Computed values

Compound & Symmetry & System & measured & Theory & Remark & Result \\
\hline
IrRu$_{3}$Se$_{8}$ & R$\bar{3}$ & - & - & SCAN & doubtful: it includes the strain energy of another functional's geometry & formation energy per atom -0.44 eV/atom \\
NbS$_{2}$ & - & $\mathrm{Vac_{Nb}}^{×}$ center in a sheet, 36-atom host supercell & - & DFT-PBE & - & geometric thickness (center to center of the outermost atoms) 3.172 Å; mean outward NN displacement Δr around the defect 0.010 Å; maximum host-atom displacement Δr$_{max}$ 0.304 Å \\
TiNbAlC & P-3m1 & (10-10) surface, 5.3 Å film & - & DFT-PBEsol & - & work function Φ 4.39 eV \\
BiIn$_{3}$O$_{6}$ & R3 & $\mathrm{Vac_{In}}^{×}$ center (site 3 of 3), 30-atom cell, μ$_{i}$ = μ$_{i}$(pure element) & - & LAK & doubtful: it includes the strain energy of another functional's geometry & formation energy E$_{f}$ 5.99 eV \\
2H-ZnSe & - & (10$\bar{1}$0)-oriented surface, 10.3 Å thick & ZnSe (F-43m): surface energy = 0.6 J/m² ((110) face, fracture energy, fracture experiments) & PBE+D3(BJ) & - & surface energy γ 0.56 J/m2 \\
BaSrTi$_{2}$O$_{6}$ & I4mm & $\mathrm{Vac_{Ba}}^{×}$ center, 40-atom cell, μ$_{i}$ = μ$_{i}$(pure element) & - & SevenNet-0 (machine-learned potential) & - & formation energy E$_{f}$ 7.84 eV \\
3R-MoSe$_{2}$ & - & 2D sheet, thickness of 3 layers & MoSe2 (R3m): optical gap = 1.54 eV (nanostructure, 1 layer, photoluminescence) & DFT-PBE & - & calculated electronic band gap 0.91 eV \\
zinc blende GdO & - & (110)-oriented surface, 5.7 Å thick & - & DFT-PBE & not the ground state & average nearest-neighbour interatomic distance 2.207 Å; distance between the top and bottom atomic planes of the slab 3.513 Å; closest atom–atom distance 2.180 Å \\